Calculated properties

Q: What does DFT (r2SCAN) give for MoPt4 intermetallic in No. 87?
A: The bulk modulus is 286 GPa.

Q: What does r2SCAN+rVV10 give for Cs2ZnZrSe4 (cesium zinc zirconium selenide) in No. 70?
A: The formation energy is -1.40 eV per atom.

Q: What does hybrid DFT (HSE06) give for CdBe4Te5 (cadmium beryllium telluride) in No. 82?
A: The calculated band gap is 2.85 eV.

Q: What does hybrid DFT (HSE06) give for Tl2SnTeSe4 in I4/mcm?
A: The calculated band gap is 0.69 eV.

Task: estimate the hybrid DFT (HSE06) result for TiSi2O6 in No. 15.
Answer: net magnetic moment 0.00 μB per atom

Task: estimate the r2SCAN+rVV10 result for BiSrSe2F in No. 11.
Answer: formation energy -1.98 eV per atom

Task: estimate the DFT (r2SCAN) result for SrIrO4 (strontium iridium oxide) in No. 15.
Answer: shear modulus 30 GPa and Young's modulus 78 GPa

Task: estimate the DFT (r2SCAN) result for ZrCaSi2O7 in No. 5.
Answer: volume 12.4 Å³ per atom
In the lab, ZrCaSi2O7 (C2) shows a volume of 12.38 Å³/atom (diffraction).

Task: estimate the r2SCAN+rVV10 result for Sr2Sb (strontium antimonide) in No. 139.
Answer: net magnetic moment 0.00 μB per atom

Task: estimate the DFT (r2SCAN) result for the (110) face of Cu3Au-type Cu3Pt.
Answer: surface energy 1.88 J/m²

Task: estimate the Boltzmann equation in r2SCAN, with Zn's mass set to 170 result for AlZnAsS in No. 160 (temperature: 300, mass of: Zn, mass: 170.0).
Answer: share of the lattice thermal conductivity that is tunnelling between modes at 300 K by the Boltzmann equation in r2SCAN, with one element's mass changed 0.00 %, share of the heat-carrying phonons' scattering that is by four-phonon collisions at 300 K by the Boltzmann equation in r2SCAN, with one element's mass changed 11.0 %, free path beyond which half of the heat is carried at 300 K by the Boltzmann equation in r2SCAN, with one element's mass changed 77.2 nm, lattice thermal conductivity along a at 300 K by the Boltzmann equation in r2SCAN, with one element's mass changed 13.59 W/(m K), lattice thermal conductivity along b at 300 K by the Boltzmann equation in r2SCAN, with one element's mass changed 13.59 W/(m K) and lattice thermal conductivity along c at 300 K by the Boltzmann equation in r2SCAN, with one element's mass changed 9.61 W/(m K)

Q: What does DFT (r2SCAN) give for the (10-17) face of Fe4Zn intermetallic in No. 166?
A: The surface energy is 2.29 J/m².

Task: estimate the r2SCAN+rVV10 result for GeSiS3 in P21/c.
Answer: formation energy -0.55 eV per atom

Q: What does QSGW with the vertex give for MgBeTe2 (magnesium beryllium telluride) in No. 122?
A: The band gap by QSGW with the vertex is 3.61 eV and the least direct gap by QSGW with the vertex is 3.61 eV.

Q: What does DFT (r2SCAN) give for the (211) face of CaPd2O4 (calcium palladium oxide) in No. 88?
A: The surface energy is 1.14 J/m².

Task: estimate the DFT (r2SCAN) result for BaSn2 intermetallic in No. 164.
Answer: shear modulus 22 GPa and Young's modulus 55 GPa